First-principles data

crystal, symmetry, theory, remark, result, experimental value
CrTiP, P-62m, r2SCAN meta-GGA, -, rigidity modulus 133 GPa; elastic modulus 329 GPa, -
FeScF6, R-3, r²SCAN+U, -, crystal density 3.18 g/cm³; energy above the convex hull of competing phases 8 meV/atom, -
Pd2CdCuO4, P42/mmc, r2SCAN meta-GGA, -, net spin moment 0.08 μ_B/atom, -
PdEuH2, P4/mmm, r2SCAN meta-GGA, -, average volume per atom 13.1 Å³/atom, -
RbCr(C2O4)2·2H2O, C2/m, r²SCAN+U, the magnetic order is undecided, net spin moment 0.15 μ_B/atom, -
Cu3Ac3As4, C2/m, r²SCAN+rVV10, -, net spin moment 0.00 μ_B/atom, -
RbCrS2O8, P-3, r²SCAN+U, -, average volume per atom 13.9 Å³/atom, -
LiEuH3, Pm-3m, HSE06 hybrid DFT, -, calculated direct gap Eg^dir 1.63 eV, -
Sn3In3Au4, P-6m2, r2SCAN meta-GGA, -, crystal density 10.47 g/cm³; energy above the convex hull of competing phases -4 meV/atom; E_coh per atom 3.28 eV/atom; D(EF) 0.30 per eV per atom, -
HgTl2Sb2Te5, R3m, r²SCAN+rVV10, -, formation energy from the elements -0.20 eV/atom, -
Mg2SiS4, Pnma, r2SCAN meta-GGA, -, crystal density 2.03 g/cm³; energy above the convex hull of competing phases 105 meV/atom; E_coh per atom 4.07 eV/atom, -
Cu2ReO3C3N3, R3, r2SCAN meta-GGA, -, calculated direct gap Eg^dir 0.83 eV, -
FeAlO4H2, Fdd2, r2SCAN meta-GGA, -, net spin moment 0.00 μ_B/atom, -
RbNiF4, P21/c, r²SCAN+U, -, crystal density 4.29 g/cm³; energy above the convex hull of competing phases 43 meV/atom, -
SnCo2Y2C, Immm, r2SCAN meta-GGA, -, net spin moment 0.00 μ_B/atom, -
FeNaCl4, P21/c, r²SCAN+U+rVV10, -, "largest local moment 4.01 Bohr magnetons; magnetic polarization J 0.00 T; lowest energy among non-FM spin configurations, referenced to FM -75 meV per magnetic atom", -
Nb5SiB4, Pmmn, DFT (PBE), -, crystal density 7.22 g/cm³; energy above the convex hull of competing phases 79 meV/atom; E_coh per atom 7.14 eV/atom; D(EF) 0.30 per eV per atom, -
B2 MgCe, Pm-3m, DFT (PBE), -, formation energy from the elements 0.07 eV/atom, "formation enthalpy = -26.17 kJ/mol (powder, Knudsen effusion Mg vapour pressure)"
WLi2O4(IV), -, the Bethe-Salpeter equation (on r²SCAN's bands), -, Eb^BSE (lowest singlet exciton) 1.614 eV; splitting between the lowest singlet and the lowest bright exciton 0.000 meV; splitting between the lowest singlet and the first non-dark singlet 0.000 meV; total oscillator strength per unit volume of the lowest-energy bright exciton 0.47 per nm³; lowest bright exciton oscillator strength for optimally polarised light 1.4 per nm³; singlet–triplet energy gap ΔEST 328.2 meV, -
NaLiTiO3, C2/m, HSE06 hybrid DFT, -, average volume per atom 9.9 Å³/atom, -
La3SiBi2, C2/m, r2SCAN meta-GGA, -, crystal density 7.10 g/cm³; energy above the convex hull of competing phases 65 meV/atom; E_coh per atom 4.58 eV/atom; D(EF) 0.19 per eV per atom, -
RuNbMgLi, F-43m, r2SCAN meta-GGA, -, net spin moment 0.00 μ_B/atom, -
Mn10Ir16P3, I4/mmm, r2SCAN meta-GGA, -, "largest local moment 3.49 Bohr magnetons; magnetic polarization J 0.00 T; abs((N_↑ − N_↓)/(N_↑ + N_↓)) at EF 0.0 %; lowest energy among non-FM spin configurations, referenced to FM -321 meV per magnetic atom", -
Ca3OC2N4, P-3m1, "PBEsol, on the structure from r²SCAN", -, PBEsol high-frequency dielectric constant 3.55, -